Computed values

Ga₂Te₃ (gallium sesquitelluride) [Cc] / r2SCAN+rVV10 / average volume per atom: 31.3 Å³ per atom
Cu₂₀GeO₄₀As₇ [P1] / r2SCAN+U / average volume per atom: 11.5 Å³ per atom
SnSrGeO₅ [P1̄] / r2SCAN+rVV10 / average volume per atom: 13.3 Å³ per atom
NiTi₂ [Fd3̄m] / r2SCAN / average volume per atom: 14.8 Å³ per atom; vs observed: volume = 14.94 Å³/atom (diffraction)
WGa₁₆Bi₈S₃₁ [P1] / r2SCANh / average volume per atom: 24.6 Å³ per atom
Co8AlB15O32 [P1] / r2SCAN+U / average volume per atom: 8.1 Å³ per atom
SrP₃ [C2/m] / r2SCAN / average volume per atom: 22.4 Å³ per atom
Hg3InI4 [Cmcm] / r2SCAN+rVV10 / average volume per atom: 38.1 Å³ per atom